Computed values

crystal & space group & case & theory & remark & result & measured \\
\hline
SnGe7 & Amm2 & +1% uniaxial strain along [100] & DFT (PBEsol) & - & density of states within about 0.2 eV of the Fermi level 0.048 states/eV per atom; energy relative to the unstrained cell 0.624 meV/atom; uniaxial stress, positive in tension 0.940 GPa & - \\
Mg$_2$Sn$_2$Se$_3$S & I4/mmm, No. 139 & at 1 GPa & PW91 & doubtful & density of states within about 0.2 eV of the Fermi level 0.072 states/eV per atom & - \\
SiGa & Fm-3m & - & SCAN & - & density of states within about 0.2 eV of the Fermi level 0.399 states/eV per atom; mean Fermi velocity 14.25 10⁵ m/s & - \\
ScZn$_3$C$_2$ & P6/mmm, No. 191 & - & DFT (PBEsol) & doubtful & density of states within about 0.2 eV of the Fermi level 0.419 states/eV per atom & - \\
CuTiS$_2$ & P$\bar{3}$m1, No. 164 & - & r2SCAN meta-GGA & - & density of states within about 0.2 eV of the Fermi level 0.632 states/eV per atom; mean Fermi velocity 3.288 10⁵ m/s & - \\
WTiC$_2$ & R$\bar{3}$m, No. 166 & - & DFT-LDA & - & density of states within about 0.2 eV of the Fermi level 0.307 states/eV per atom; mean Fermi velocity 6.123 10⁵ m/s & - \\
HfReS2Se2 & P-6m2 & +1.2% biaxial strain in the (0001) plane & DFT-LDA & - & density of states within about 0.2 eV of the Fermi level 0.400 states/eV per atom & - \\
SnGe$_3$ & R3m, No. 160 & +2% biaxial strain in the (11-20) plane, other dimensions held & DFT (PBEsol) & - & density of states within about 0.2 eV of the Fermi level 0.080 states/eV per atom; energy relative to the unstrained cell 8.409 meV/atom; mean in-plane stress, positive in tension 2.609 GPa & - \\
Au$_3$Bi$_2$ & P$\bar{3}$m1, No. 164 & - & r2SCAN meta-GGA & - & density of states within about 0.2 eV of the Fermi level 0.482 states/eV per atom & - \\
BaVS3 & P63/mmc & - & optB88-vdW & - & density of states within about 0.2 eV of the Fermi level 0.709 states/eV per atom; spin polarisation near the Fermi level 81.30 %; largest spin moment on one atom 0.753 μB & - \\
YScPb & I4/mmm, No. 139 & -2.25% biaxial strain in the (001) plane & DFT-LDA & - & density of states within about 0.2 eV of the Fermi level 1.448 states/eV per atom & - \\
CrZnSe2 & P3m1 & - & DFT (PBE) & - & density of states within about 0.2 eV of the Fermi level 0.390 states/eV per atom; mean Fermi velocity 3.017 10⁵ m/s; spin polarisation near the Fermi level 100 %; largest spin moment on one atom 4.142 μB & - \\
Rb$_2$Na$_2$PCl & R$\bar{3}$m, No. 166 & - & DFT (PBE) & doubtful & density of states within about 0.2 eV of the Fermi level 0.255 states/eV per atom & - \\
L10 NiFe & P4/mmm, No. 123 & - & WC & - & density of states within about 0.2 eV of the Fermi level 0.653 states/eV per atom; mean Fermi velocity 4.551 10⁵ m/s; spin polarisation near the Fermi level -40.25 %; largest spin moment on one atom 2.608 μB & NiFe (alloy, Fm-3m): ordered moment 2.6 μB (for Fe, neutron diffuse scattering) \\
TiFeO$_3$ & Cmcm, No. 63 & - & revTPSS & - & density of states within about 0.2 eV of the Fermi level 0.290 states/eV per atom; spin polarisation near the Fermi level -99.39 %; largest spin moment on one atom 3.629 μB & TiFeO3 (R-3): ordered moment 4 μB (for Fe, approximate, neutron diffraction) \\
BiSbTe$_3$ & Cm, No. 8 & - & PBE+D3 & doubtful & density of states within about 0.2 eV of the Fermi level 0.048 states/eV per atom & - \\
VNbC$_2$ & P$\bar{6}$m2, No. 187 & - & DFT (PBE) & - & density of states within about 0.2 eV of the Fermi level 0.778 states/eV per atom; mean Fermi velocity 2.902 10⁵ m/s; spin polarisation near the Fermi level 4.63 %; largest spin moment on one atom 0.414 μB & - \\
Ta3W3N4 & P4mm & +1.5% uniaxial strain along [001] & DFT (PBEsol) & - & density of states within about 0.2 eV of the Fermi level 0.272 states/eV per atom; energy relative to the unstrained cell 3.468 meV/atom; uniaxial stress, positive in tension 6.827 GPa & - \\
WReTe$_4$ & P$\bar{6}$m2, No. 187 & - & DFT (PBE) & - & density of states within about 0.2 eV of the Fermi level 0.600 states/eV per atom & - \\
InFeNP & Pmm2, No. 25 & -3% biaxial strain in the (001) plane & WC & doubtful & density of states within about 0.2 eV of the Fermi level 0.523 states/eV per atom & - \\
CoNiGe & P3m1, No. 156 & - & WC & - & density of states within about 0.2 eV of the Fermi level 0.782 states/eV per atom; spin polarisation near the Fermi level -16.73 %; largest spin moment on one atom 0.511 μB & - \\
Ru$_3$Co & R$\bar{3}$m, No. 166 & on the lattice of Ru3Rh & DFT (PBEsol) & doubtful & density of states within about 0.2 eV of the Fermi level 1.278 states/eV per atom; largest spin moment on one atom 1.462 μB & - \\
RuRh & R-3m & -2.25% biaxial strain in the (11-20) plane, other dimensions held & r2SCAN meta-GGA & doubtful: the average over energy may be far from the value at the Fermi level itself, and can even change the other way & density of states within about 0.2 eV of the Fermi level 0.930 states/eV per atom & - \\
SnMoS$_2$Se$_2$ & - & atomically thin sheet & optB86b-vdW & doubtful & density of states within about 0.2 eV of the Fermi level 0.383 states/eV per atom & - \\